First-principles data

Ag3LiS2 in Ibam, -0.75% uniaxial strain along [100]; vdW-DF; average volume per atom 23.6 A^3/atom
NiKRbF4 in #123; PBE+U; average volume per atom 16.4 A^3/atom
In4PAs2Sb in #6; DFT (PBEsol); average volume per atom 29.1 A^3/atom
cubic Laves phase LuAl2 in Fd-3m, -0.75% biaxial strain in the (001) plane; PET-MAD-S 1.6 (machine-learned potential); average volume per atom 18.9 A^3/atom
Al3Os2C in #31, at 8 GPa; PET-MAD-S 1.6 (machine-learned potential); average volume per atom 13.6 A^3/atom
SC16 GaAs; GFN1-xTB (tight binding); average volume per atom 22.1 A^3/atom [lab value: GaAs (F-43m): volume = 22.59 Å³/atom (diffraction)]
Ga2AsSb in #156; PET-MAD-S 1.6 (machine-learned potential); average volume per atom 25.9 A^3/atom
BN in Fmm2, -2% uniaxial strain along [001]; rev-vdW-DF2; average volume per atom 8.8 A^3/atom [lab value: unstrained BN (F-43m): volume = 5.91 Å³/atom (diffraction)]
GeSiO4 in #65, -2% strain applied along the [100] axis; DFT (PBE); average volume per atom 8.7 A^3/atom
Sn2PbBaO6 in #123; DFT (PBE); average volume per atom 14.3 A^3/atom
TaSi2C2Sn in #156; rVV10; average volume per atom 14.7 A^3/atom
MoZrN2 in #187, -2% biaxial strain parallel to (10-10); SevenNet-0 (machine-learned potential); average volume per atom 10.7 A^3/atom
GaInCu2O4 in #164, -1.2% biaxial strain parallel to (0001); DFT (PBE); average volume per atom 12.6 A^3/atom
MoSSe in #187, -2% biaxial strain parallel to (0001); GFN1-xTB (tight binding) (remark: doubtful: it relaxed to a cell whose proportions differ from the given one's by over 8%); average volume per atom 18.3 A^3/atom
SnNi2MnS6 in #8; rev-vdW-DF2; average volume per atom 17.0 A^3/atom
AlIn4As5 in #82; SevenNet-0 (machine-learned potential); average volume per atom 28.3 A^3/atom
ZrHf6C7 in #166; DFT (PBEsol); average volume per atom 12.3 A^3/atom
B2 PdCu in #221; SevenNet-0 (machine-learned potential); average volume per atom 13.7 A^3/atom [lab value: volume = 13.34 Å³/atom (diffraction)]
VO2 in #141, at 3 GPa; PET-OMat-S (machine-learned potential); average volume per atom 11.2 A^3/atom [lab value: VO2 (P21/c) at ambient pressure: volume = 9.79 Å³/atom (diffraction)]
GeSi3C6 in #160, at 1.5 GPa; rev-vdW-DF2; average volume per atom 10.0 A^3/atom
AgI in #225; PET-MAD-S 1.6 (machine-learned potential); average volume per atom 29.2 A^3/atom [lab value: AgI (P6mm): volume = 34.45 Å³/atom (diffraction)]
Y3Si6N11 in P4bm, at 9 GPa; GFN1-xTB (tight binding); average volume per atom 11.5 A^3/atom
Ca2K2Cl5Br in #65; PET-MAD-S 1.6+D3(BJ) (machine-learned potential); average volume per atom 31.2 A^3/atom
ZrMoS4 in P-6m2, +0.75% uniaxial strain along [11-20]; PBE+D3(BJ); average volume per atom 19.4 A^3/atom
Zn5MgO6 in #156, -1% strain applied along the [1-100] axis; PET-MAD-S 1.6 (machine-learned potential); average volume per atom 11.8 A^3/atom
Bi2Mg in #63; DFT (PBEsol); average volume per atom 27.4 A^3/atom
NaBr in #63; PET-OMAD-S (machine-learned potential); average volume per atom 27.7 A^3/atom [lab value: NaBr (Fm-3m): volume = 26.64 Å³/atom (diffraction)]
FeCo2Pt in Pmm2, +1.6% uniaxial strain along [010]; EAM (force field); average volume per atom 11.7 A^3/atom
Bi2NaKO6 in #146; SevenNet-0 (machine-learned potential); average volume per atom 16.6 A^3/atom
Ni2Ru3Co3 in #25; PET-OMat-S (machine-learned potential); average volume per atom 11.8 A^3/atom
Nb2O5 in Cmmm; SevenNet-0 (machine-learned potential); average volume per atom 14.4 A^3/atom [lab value: Nb2O5 (C2/c): volume = 11.91 Å³/atom (diffraction)]
Co2IrTiSi4 in #6, at 8 GPa; DFT (PBEsol); average volume per atom 11.9 A^3/atom